DFT results

| Formula | Space group | Case | measured | Functional | Remark | Theoretical band gap Eg [eV] |
|---|---|---|---|---|---|---|
| Ge1 Se1 Sn1 Te1 | P21/m | +2% [010] uniaxial strain, lateral dimensions fixed | - | DD-PBE0 | doubtful: the step to a band edge, which was taken from another method's bands, may not hold here | 0.66 |
| beryllium zinc telluride BeZn3Te4 | P-43m | biaxially strained by +1.5% in the (111) plane | - | mBJ | - | 2.50 |
| ordered Sr0.75Ca0.25O | Pm-3m | - | - | sX-LDA | - | 4.57 |
| intermetallic Mo2Ag2Cu | I4mm | under uniaxial strain of +2.4% in the [001] direction | - | hybrid DFT (HSE06) | - | 0.00 |
| SrMgGe | Pnma | - | - | hybrid DFT (HSE06) | - | 0.40 |
| cadmium nickel silicide Cd2Ni3Si | R-3m | - | - | MN12-L | - | 0.00 |
| rubidium thallium niobium selenide RbTl2NbSe4 | I-42m | at a pressure of 3 GPa | - | r2SCANh | - | 2.44 |
| S3 Se2 Te1 Ti3 | R3 | - | - | HSE06+D3(BJ) | - | 0.00 |
| InGa2Al2N5 | Cm | - | - | AM05 | - | 1.64 |
| ordered MgS0.8Se0.2 | C2/m | - | - | DFT (r2SCAN) | - | 3.09 |
| C2 O2 Rb1 | C2/m | - | - | hybrid DFT (HSE06) | - | 4.20 |
| boron nitride | F-43m | under uniaxial strain of +2.4% in the [001] direction | unstrained BN (cubic, F-43m): band gap = 6.5 eV (300 K) | TPSS | - | 4.33 |
| half-Heusler ZrPdSn | - | - | - | DFT-PBEsol | - | 0.50 |
| lithium iodate | Pmn21 | - | LiIO3 (P63): band gap = 4.43 eV (experimental indirect gap at room temperature) | GW (G0W0@r2SCAN) | - | 4.64 |
| MgHg4SeTe4 | Imm2 | at 4 GPa | - | GAM | - | 0.00 |
| RuCo2NiSi8 | P4/mmm | +1% biaxial strain in the (001) plane | - | hybrid DFT (HSE06) | - | 0.00 |